{"formula": "BaY4Ge5", "sg": "Cmcm", "xc": "DFT (r2SCAN)", "atomic volume [A^3/atom]": 26}
{"formula": "Mn8Co13Sb8", "sg": "I-4m2", "xc": "DFT (r2SCAN)", "B_0 [GPa]": 150}
{"formula": "Li3As4O12", "sg": "C2/m", "xc": "DFT (r2SCAN)", "G-modulus [GPa]": 46, "Young modulus [GPa]": 117}
{"formula": "Hf4Ge7MoF32", "sg": "Pm", "xc": "hybrid DFT (HSE06)", "calculated band gap E_g [eV]": 3.8}
{"formula": "Sc15VRu8OsPt7 (10-10)", "sg": "R3m", "xc": "DFT (PBEsol)", "γ_surf [J/m2]": 2.1}
{"formula": "Ba4Pb2Ga3Ta3O18", "sg": "Imm2", "case": "K-for-Ba substitution (K_Ba)", "xc": "r2SCAN, against HSE06's band edges", "dopant acceptor level above the VBM [eV]": 0.57, "depth of the deepest CTL from the closest band edge [eV]": 0.57}
{"formula": "MnCd5In", "sg": "P1", "case": "(10-2) surface", "xc": "DFT (r2SCAN)", "γ_surf [J/m2]": 0.5}
{"formula": "Ni23Ge6Se4", "sg": "C222", "xc": "r2SCAN+rVV10", "remark": "the magnetic order is undecided", "max. atomic moment [μB]": 0.19, "saturation magnetization [T]": 0.00, "magnitude of the spin polarisation P at the Fermi energy [%]": 0.00, "ferromagnetic stabilization energy relative to the lowest competing magnetic order [meV per magnetic atom]": 0.0}
{"formula": "EuTa7O19", "sg": "P321", "xc": "hybrid DFT (HSE06)", "calculated E_g^dir [eV]": 2.07}
{"formula": "Ta3Mo2Si2N8", "sg": "P6_3/mmc", "xc": "DFT (r2SCAN)", "density ρ [g/cm³]": 9.44, "energy relative to competing phases [meV per atom]": 104, "E_coh [eV atom⁻¹]": 6.54, "Fermi-level density of states [per eV per atom]": 0.10}
{"formula": "GaTi4O3", "sg": "Cm", "xc": "DFT (r2SCAN)", "density ρ [g/cm³]": 5.42, "energy relative to competing phases [meV per atom]": 223, "E_coh [eV atom⁻¹]": 5.79, "Fermi-level density of states [per eV per atom]": 0.33}
{"formula": "ZnCr2O4", "sg": "Fd-3m", "xc": "r2SCAN+U", "atomic volume [A^3/atom]": 10, "experimental value": "volume 10.32 Å³/atom (298 K, diffraction)"}
{"formula": "wulfenite (PbMoO4)", "xc": "DFT (r2SCAN)", "ΔE_f [eV atom⁻¹]": -2.0, "experimental value": "formation enthalpy -1051.9 kJ/mol (wulfenite, 298.15 K)"}
{"formula": "Ac2GaAlO6 (101)", "sg": "P4/mmm", "xc": "DFT (r2SCAN)", "γ_surf [J/m2]": 1.6}
{"formula": "RaSi5PN9", "sg": "Cm", "xc": "DFT (r2SCAN)", "atomic volume [A^3/atom]": 12}
{"formula": "Hg4Ti2Te3S", "sg": "P3m1", "case": "no spin", "xc": "DFT (r2SCAN)", "atomic volume [A^3/atom]": 27}
{"formula": "NaSn6Ge24MoTe32", "sg": "Cm", "xc": "hybrid DFT (HSE06)", "calculated band gap E_g [eV]": 0.4}
{"formula": "MgSc8In22TcS48", "sg": "R3", "xc": "DFT (r2SCAN)", "atomic volume [A^3/atom]": 22}
{"formula": "Y3AlO6 (121)", "sg": "Pnma", "xc": "DFT (r2SCAN)", "γ_surf [J/m2]": 1.2}
{"formula": "Tl2InSe3", "sg": "Ibam", "xc": "r2SCAN+rVV10", "atomic volume [A^3/atom]": 28}
{"formula": "V2W4O17", "sg": "C2/m", "xc": "DFT (r2SCAN)", "atomic volume [A^3/atom]": 13}
{"formula": "TaO(AsO4)", "sg": "P2_1/c", "xc": "DFT (r2SCAN)", "atomic volume [A^3/atom]": 15}
{"formula": "Ba6Pt5Te16 (011)", "sg": "C2/m", "xc": "DFT (r2SCAN)", "γ_surf [J/m2]": 0.3}
{"formula": "Sn2O(SO4)", "sg": "P-42_1c", "xc": "DFT (r2SCAN)", "G-modulus [GPa]": 14, "Young modulus [GPa]": 35}